Calculated properties

r²SCAN predicts that high-pressure clinoenstatite (magnesium metasilicate) in C2/c (+2% biaxial strain parallel to (100), zero out-of-plane strain) has an onset of strong absorption (10 per μm) of 7.113 eV, a reflectance at 589 nm of 6.094 %, a refractive index at 589 nm of 1.656, an extinction coefficient at 589 nm of 0.000, a refractive index at 193 nm of 1.888 and an extinction coefficient at 193 nm of 0.062. When unstrained MgSiO3 (clinoenstatite) is measured, the refractive index is 1.654 (at 589 nm, single value for biaxial crystal).
PBEsol predicts that Co4LiIn3 in P4/mmm has a magnetic moment of 0.18 μB per atom.
PET-OMat-S (machine-learned potential) predicts that MnZnF$_4$ in Pnc2 (remark: not the ground state) has an elastic Debye temperature of 358.2 K.
SOGGA predicts that SrTl$_2$Se$_2$O$_8$ in R-3m has an electron effective mass of 0.55 electron masses.
rev-vdW-DF2 predicts that In$_8$Al in I4/mmm (remark: doubtful: it includes the strain energy of another functional's geometry) has a formation energy of 0.06 eV per atom.
r²SCAN predicts that Ag7Pb3 in C2/m (at 2.5 GPa) has a density of states within about 0.2 eV of the Fermi level of 0.297 states/eV per atom.
PBEsol gives FeCoPd$_4$Ni$_{10}$ in C2/m (+1% axial strain along [010] at fixed cross-section) a calculated band gap of 0.00 eV.
MACE-MPA-0 (machine-learned potential) gives Sr2Rh4NiBi3 in P-4m2 a shear modulus (Hill average) of 16.38 GPa, a Young's modulus (Hill average) of 45.73 GPa, an elastic constant C11 of 92.98 GPa, an elastic constant C12 of 49.85 GPa, an elastic constant C13 of 73.47 GPa and an elastic constant C33 of 102.4 GPa.
r2SCAN+D3(BJ) gives 1T-hafnium(IV) selenide (uniaxial strain ∥ [0001]: +1.5%) an electron effective mass of 0.48 electron masses.
MS2 predicts that fcc iridium in Fm-3m (ε$_{biax}$ = -1.5% in the (110) plane) has a volume of 13.7 Å³ per atom. In the lab, unstrained Ir (Fm-3m) shows a volume of 14.15 Å³/atom (diffraction).
r2SCAN+D3(BJ) gives Al$_4$S$_2$Se$_3$Te in Pm an onset of strong absorption (10 per μm) of 3.057 eV, a reflectance at 589 nm of 24.25 %, a refractive index at 589 nm of 2.929, an extinction coefficient at 589 nm of 0.168, a refractive index at 193 nm of 2.400 and an extinction coefficient at 193 nm of 2.315.
MACE-MPA-0 (machine-learned potential) gives Zr4NiGaN2 in P-6m2 (+0.75% biaxial strain in the (0001) plane) a volume of 15.6 Å³ per atom.
r²SCAN predicts that Pb$_2$CdSnTe$_4$ in Cccm (uniaxial strain ∥ [100]: +0.8%) has a density of states within about 0.4 eV of the Fermi level of 0.075 states/eV per atom, an energy relative to the unstrained cell of 0.301 meV/atom and a uniaxial stress, positive in tension of 0.409 GPa.
optB88-vdW predicts that stannite Cu$_2$ZnSiTe$_4$ in I-42m (ε$_{biax}$ = +2.4% in the (001) plane) has a volume of 28.6 Å³ per atom.
PBEsol predicts that V$_2$MnAl in P4$_2$/mmc (lattice parameters set to V$_2$MoAl values) has a reflectance at 589 nm of 62.92 %, a refractive index at 589 nm of 2.963, an extinction coefficient at 589 nm of 4.032, a refractive index at 193 nm of 1.292 and an extinction coefficient at 193 nm of 1.904.
vdW-DF-cx+SOC gives iron diboride in P6/mmm a magnetic moment of 0.19 μB per atom.
PBEsol gives magnesium indium telluride in Ama2 an elastic Debye temperature of 158.6 K.
r²SCAN predicts that Ta4Fe3 in P6/mmm has a volume of 15.0 Å³ per atom.
PBEsol gives AuAlTeSe in P4mm a density of states within about 0.2 eV of the Fermi level of 0.240 states/eV per atom.
SevenNet-l3i5 (machine-learned potential) predicts that LaNi$_2$In in Amm2 has an elastic Debye temperature of 210.1 K.
MACE-MPA-0 (machine-learned potential) gives In3Al3P5Sb in P3m1 (+1.5% biaxial strain in the (10-10) plane) a volume of 25.1 Å³ per atom.
DD-PBE0 gives CaGeSeO$_6$ in P312 a calculated band gap of 5.81 eV.
PBEsol predicts that YInPt2O7 in Imma has an electron effective mass of 1.94 electron masses.
HSE06 predicts that ZnSc$_2$O in R-3m has a bulk modulus of 107 GPa.
HSE06 predicts that orthorhombic ZnSiN2 in Pna21 (+1.5% shear strain between [001] and [100]) has a mean distance to the nearest neighbour of 1.812 Å, a shortest distance from Si to its first shell of neighbours of 1.731 Å and a longest distance from Si to its first shell of neighbours of 1.750 Å.
PBEsol predicts that YAlGeO$_5$ in Pbam (ε$_{biax}$ = +4.5% in the (010) plane) has an electron effective mass of 0.42 electron masses.
PBEsol gives P3-type NaVS$_2$ (uniaxial strain ∥ [11-20]: +1%) (remark: not the ground state) a magnetic moment of 0.50 μB per atom.
PBEsol predicts that Pd$_3$Co in P6$_3$/mmc has a density of states within about 0.2 eV of the Fermi level of 1.392 states/eV per atom, a spin polarisation near the Fermi level of -73.51 %, a largest spin moment on one atom of 2.074 μB, a magnetocrystalline anisotropy (positive for an easy axis) of 0.098 meV/atom, a magnetocrystalline anisotropy per volume (positive for an easy axis) of 1.142 MJ/m³ and an orbital moment of the most magnetic element of 0.121 μB. When Co0.25Pd0.75 (alloy, Fm-3m) is measured, the magnetic anisotropy constant is 0.07 MJ/m³ (perpendicular film anisotropy Ku = MsHk/2, 50 nm sputtered film on MgO seed, nominal composition, approximate). When Pd3Co (phase not stated) is measured, the ordered moment is 1.92 μB (for Co, neutron diffraction).
TPSSh predicts that silicon tetrahydride in I-43m (P = 1 GPa) has a calculated smallest direct gap of 7.938 eV.
rev-vdW-DF2 gives Mo$_4$TiSe$_8$Te$_2$ in P3m1 a density of states within about 0.4 eV of the Fermi level of 0.493 states/eV per atom.
r²SCAN gives Co$_6$Fe$_3$Al$_2$In in Immm (uniaxial strain ∥ [100]: -1.5%) a magnetic moment of 1.28 μB per atom.
PET-OMat-S (machine-learned potential) gives PbSn$_4$HgSe$_6$ in P2/m (remark: without LO-TO splitting) a highest zone-center phonon of 150 cm⁻¹.